Computed values

When Ta2AlB6 in P6/mmm is calculated with DFT (PBE), the cell volume per atom is 9 Å³ per atom.
When PdTa2O6 in P4_2/mnm is calculated with r2SCAN meta-GGA, the cell volume per atom is 12 Å³ per atom.
In experiments on Zn(OH)2 (P212121), the volume is 10.66 Å³/atom (120 K, diffraction). We ran r2SCAN+rVV10 on wülfingite (zinc(II) hydroxide) and found that its cell volume per atom is 10 Å³ per atom.
We ran r2SCAN meta-GGA on MgNi2B2 in C2/c and found that its cell volume per atom is 11 Å³ per atom.
When Ca4Ni3C5 in C2/m is calculated with r2SCAN meta-GGA, the cell volume per atom is 17 Å³ per atom.
We ran r2SCAN meta-GGA on BaLu2Si2 in P-3m1 and found that its cell volume per atom is 32 Å³ per atom.
We ran HSE06 hybrid DFT on rubidium lead trifluoride in R-3 and found that its cell volume per atom is 22 Å³ per atom.
When beta-copper(I) antimonide is calculated with r2SCAN+rVV10, the cell volume per atom is 14 Å³ per atom.
When Cs2ThMoO6 in Fm-3m is calculated with r2SCAN meta-GGA, the cell volume per atom is 16 Å³ per atom.
When La2Cr2O3S2 in I4/mmm is calculated with r2SCAN meta-GGA, the cell volume per atom is 16 Å³ per atom.
When TaSCl3 in P2/c is calculated with r2SCAN+rVV10, the cell volume per atom is 24 Å³ per atom.
We ran HSEsol on MgCd2WO6 in R3 and found that its cell volume per atom is 11 Å³ per atom.
When LuIn in Pm-3m is calculated with r2SCAN meta-GGA, the cell volume per atom is 25 Å³ per atom.
When KTlS in P6_3/mmc is calculated with r2SCAN meta-GGA, the cell volume per atom is 28 Å³ per atom.
When Mn2FePt in Immm is calculated with r2SCAN meta-GGA, the cell volume per atom is 14 Å³ per atom.
When KCr2O4 in P2/m is calculated with r2SCAN meta-GGA, the cell volume per atom is 13 Å³ per atom.